Simulation summary

LDA run on ordered Ge₀.₅Si₀.₅O₂ (Pmn2₁) finished: computed band gap = 2.8 eV
GGA-PBE run on YSc₂GaN₄ (I-4m2) finished: computed band gap = 0.7 eV
GGA-PBEsol run on titania, (001)-oriented film, t ≈ 14 Å, outermost O atoms replaced with Se finished: computed band gap = 1.6 eV
PBEsol+D3(BJ) run on In₂S₂Se (C2), (100) surface, 19.8 Å thick layer finished: computed band gap = 0.4 eV
HSE06 run on Ta₃VSe₈ (C2/m) finished: computed band gap = 0.0 eV
rSCAN run on β-tin silicon (I4₁/amd) finished: computed band gap = 0.0 eV [experiment: Si (Fd-3m): band gap = 1.11 eV (300 K)]
HSE06@PBE run on zinc-blende cadmium telluride finished: computed band gap = 1.6 eV [experiment: band gap = 1.56 eV (zincblende, 300 K)]
GGA-PBE run on tantalum diarsenide (C2/m), (100) surface, 4.1 Å thick layer finished: computed band gap = 0.0 eV
HSE06 run on ordered Sc₀.₅In₀.₅N (P4/mmm), (110) surface, 11.4 Å thick layer finished: computed band gap = 0.9 eV
HSE06@PBE run on wurtzite silicon carbide finished: computed band gap = 3.2 eV [experiment: band gap = 3.2 eV (2H)]
GGA-PBEsol run on GaB5Sb3As3 (Cm) finished: computed band gap = 0.0 eV
GGA-PBEsol run on Al₅P₂As₂Sb (Imm2), (010) surface, 4.0 Å thick layer finished: computed band gap = 1.2 eV
PBE0+D3(BJ) run on wurtzite InAs (P63mc), (10-10) surface, 18.7 Å film finished: computed band gap = 1.6 eV [experiment: InAs (wurtzite, P63mc): band gap = 0.48 eV (nanostructure, 10 K, polarized photocurrent spectroscopy)]
HSE06 run on ZrSn3S8 (P-3m1) finished: computed band gap = 1.5 eV
GGA-PBE run on Hf₅ZrN₆ (P-62m), (10-10) surface, 14.2 Å thick layer finished: computed band gap = 0.0 eV
GGA-PBEsol run on beta-TaNO, (001) surface, 5.1 Å thick layer finished: computed band gap = 1.9 eV [experiment: bulk TaNO (P21/c): band gap = 2.4 eV (powder, metal-loaded photocatalyst)]
rSCAN run on cadmium indium sulfide (I-4) finished: computed band gap = 2.0 eV [experiment: CdIn2S4 (thiospinel, Fd-3m): band gap = 2.3 eV (powder, UV-vis/NIR diffuse reflectance)]
HSE06@PBE run on K₂PtH₄ (I4/mmm), (100) surface, 8.5 Å thick layer finished: computed band gap = 3.8 eV
HSE06@PBE run on wurtzite gallium(III) arsenide finished: computed band gap = 1.2 eV [experiment: GaAs (F-43m): band gap = 1.43 eV (bulk)]
GGA-PBE run on RuAl₂ (P-3m1), (10-10) surface, 9.9 Å thick layer finished: computed band gap = 0.0 eV [experiment: bulk RuAl2 (Fddd): band gap = 0.3 eV (polycrystal, 95% dense, Arrhenius fit of resistivity above 500 K)]
HSE06@PBE run on rock-salt silver(I) chloride, (001) surface, 10.9 Å thick layer finished: computed band gap = 2.6 eV [experiment: bulk AgCl (Fm-3m): band gap = 3.27 eV (indirect)]
LDA run on Zn2PI (R3m), sheet, 1 layer finished: computed band gap = 1.0 eV
LDA run on AlRhCo₂ (Pmmm) finished: computed band gap = 0.0 eV
GGA-PBEsol run on β-Y2Si2O7 (C2/m), (110) surface, 16.3 Å film finished: computed band gap = 4.2 eV
GGA-PBE run on delta′-LiAl₃ (Pm-3m), (111) surface, 7.0 Å thick layer finished: computed band gap = 0.0 eV
GGA-PBEsol run on half-Heusler MgPtSb (F-43m), (110) surface, 4.5 Å thick layer finished: computed band gap = 0.0 eV
PBE+D3(BJ) run on In₂PN (P-4m2) finished: computed band gap = 0.0 eV
SCAN run on niobium diselenide (P6₃/mmc), free-standing 2D crystal, 4L finished: computed band gap = 0.0 eV [experiment: bulk NbSe2 (P63/mmc): band gap = 0 eV (a metal, no gap)]
GGA-PBEsol run on β-Sn3N4 (P63/m), (10-10) surface, 7.6 Å film finished: computed band gap = 0.0 eV [experiment: bulk Sn3N4 (γ, spinel, Fd-3m): band gap = 1.55 eV]
r²SCAN run on In₄Ga₄As₇P (Pm) finished: computed band gap = 0.4 eV
HSE06@PBE run on Cd2SeTe (P3m1), (11-20) surface, 4.4 Å film finished: computed band gap = 2.9 eV
HSE06 run on In₂As₃Sc₃N₈ (Pm) finished: computed band gap = 1.4 eV